| Crystal | Space group | Case | expt. | Method | Remark | Result |
|---|---|---|---|---|---|---|
| Ge3Si3N8 | Pm | neutral Si monovacancy (site 2 of 3), 42 atoms per supercell | - | HSE06@PBE | - | computed width of the largest electronic gap close to EF 2.272 eV; computed highest occupied to lowest unoccupied eigenvalue gap 1.114 eV; net spin magnetisation per cell 4 μ_B; largest local spin magnetic moment μ_spin 0.333 μ_B |
| Lu2O3 | R-3c | - | Lu2O3 (Ia-3): formation enthalpy -1878.2 kJ/mol (298.15 K) | PBEsol | - | formation energy per atom -3.57 eV per atom |
| TiWGe2Si2(110) surface | F222 | 4.1 Å thick layer | - | r²SCAN | doubtful: it includes the strain energy of another functional's geometry | surface energy σ 1.21 J m-2 |
| YSc3InN5 | Cm | neutral Sc vacancy (site 3 of 3), 30-atom cell, from the pure elements | - | SevenNet-0 (machine-learned potential) | - | formation energy 6.93 eV |
| Hg2As3I(001) surface | C2/c | 16.6 Å thick layer | - | MS2 | - | E_vac − EF 4.42 eV |
| TiTaRu2(110) surface | P4/mmm | 4.3 Å thick layer | - | PBE | - | N(E) within ~0.2 eV of EF 0.782 states/eV per atom |
| AgCuNiSn | F-43m | - | - | PET-OMat-S (machine-learned potential) | - | Hill shear modulus 29.58 GPa; Young's modulus E in the Hill approximation 81.65 GPa; c11 126.8 GPa; c12 107.0 GPa; c44 59.07 GPa |
| Ca2TiRuO6 | P4/mmm | - | - | PBEsol | - | volume 11.4 Å³/atom |
| CsFeS2 | Imm2 | neutral O interstitial, 32-atom cell | - | r²SCAN | - | maximum host-atom displacement Δr_max 0.284 Å |
| TaTi3Si4 | Pmmm | neutral Ta monovacancy, 32 atoms per supercell | - | PBE | - | N(E) within ~0.4 eV of EF 0.639 states/eV per atom |
| CuPt-ordered In2AsSb | R3m | neutral As on the Sb site, 28 atoms per supercell, pure elements as reference | - | PBE | doubtful: it includes the strain energy of another functional's geometry | formation energy -0.54 eV |
| CoPtNi | P3m1 | Ni-site Cu, 25% Cu doping | - | PBEsol | - | N(E) within ~0.4 eV of EF 1.135 states/eV per atom; DOS spin polarization near EF -64.93 %; net spin magnetisation per cell 9.992 μ_B; largest local spin magnetic moment μ_spin 1.814 μ_B |
| NiTi | - | (010)-oriented film, thickness of about 10 Å, with substitution of the outermost Ni by Pd | - | PBEsol | - | mean nearest-neighbour distance 2.474 Å; thickness between the outermost atoms 8.268 Å; nearest-neighbour separation between a substitutional atom and the host film 2.488 Å |
| HfSn2Se6 | C2/m | nanosheet, 1-layer slab | - | optB88-vdW | - | formation energy per atom -0.54 eV per atom |
| cubic HfO2 | Fm-3m | - | HfO2 (phase not stated): electronic permittivity 4 (refractive index squared), refractive index 1.95 (infrared) | PBEsol | - | orientationally averaged electronic relative permittivity εr,∞ 5.317; directionally averaged long-wavelength refractive index 2.306; birefringence n∥ − n⊥ relative to the optic axis 0.000 |
| La2NiS4 | I4/mmm | - | - | MACE-MPA-0 (machine-learned potential) | - | c44 20.65 GPa |
| Cd2GaTaP4 | Pmm2 | P-site Si (next to 2 Cd and 2 Ta), 1 out of 16 | - | PBE | - | computed highest occupied to lowest unoccupied eigenvalue gap 0.000 eV |
| ThGaSi(100) surface | I-4m2 | 8.3 Å thick layer | - | MACE-MPA-0 (machine-learned potential) | - | surface energy σ 1.16 J m-2 |
| MgZn2O3 | P63mc | - | MgZn2O3 (alloy, P63mc): band gap 3.99 eV (film, optical transmission) | B3LYP | - | computed width of the largest electronic gap close to EF 3.532 eV; computed highest occupied to lowest unoccupied eigenvalue gap 3.532 eV |
| GeSc2SeTe3(100) surface | Imm2 | 14.3 Å thick layer | - | PBEsol | - | mean nearest-neighbour distance 2.699 Å; film thickness (nucleus to nucleus) 12.12 Å; minimum distance between any two atoms 2.531 Å |
| Cu4ICl3 | R3m | I-site Te, 1 in every 4, with -1% equibiaxial strain parallel to (111) in the ordered crystal's frame | - | PBEsol | - | unit-cell parameter a 7.671 Å; cell parameter along the c axis 9.534 Å; mean distance between the dopant and its 4 nearest neighbours 2.443 Å; change in cell volume per atom 0.085 % |
| CdMnSeTe(11-20) surface | R3m | 4.4 Å thick layer | - | PBEsol | not the ground state | ionisation energy 4.68 eV |
| orthorhombic ZnGeN2(100) surface | - | 10.9 Å thick layer | bulk ZnGeN2 (orthorhombic, Pna21): band gap 3.3 eV (direct) | PBEsol | - | computed minimum direct band gap 1.130 eV |
| MgCu4Sn | F-43m | neutral Mg vacancy, 24-atom cell, from the pure elements | - | WC | doubtful: it includes the strain energy of another functional's geometry | formation energy 2.24 eV |
| α-LiFeO2-type LiInO2(100) surface | - | 4.3 Å thick layer | - | PBE | doubtful: it includes the strain energy of another functional's geometry | surface energy σ 0.62 J m-2 |
| fcc Ti | - | neutral N at an interstitial site, 27 atoms per supercell, pure elements as reference | - | PBE | - | formation energy -3.83 eV |
| Fe3Ni5 | P2/m | - | - | LDA (VWN) | - | computed energy band gap 0.00 eV |
| sulvanite Cu3VS4 | P-43m | - | volume 19.59 Å³/atom (diffraction) | PBEsol | - | volume 19.0 Å³/atom |
| Ti2NbAl3 | P-3m1 | - | - | PBEsol | - | formation energy per atom -0.28 eV per atom |
| SnSi3(11-20) surface | P3m1 | H-terminated 4.0 Å slab | - | r²SCAN | - | γ (relative to bulk and molecular H2) 0.149 J m-2 |
| PdAu3 | Fm-3m | - | - | PET-MAD-S 1.6 (machine-learned potential) | doubtful: the cell and its end members may not have kept one structure | mixing energy relative to Au and Pd in the Im-3m structure -71.33 meV per atom |
| tetragonal LaNbO4 | - | neutral native Nb interstitial, 24 atoms per supercell | - | r²SCAN | - | maximum host-atom displacement Δr_max 0.314 Å |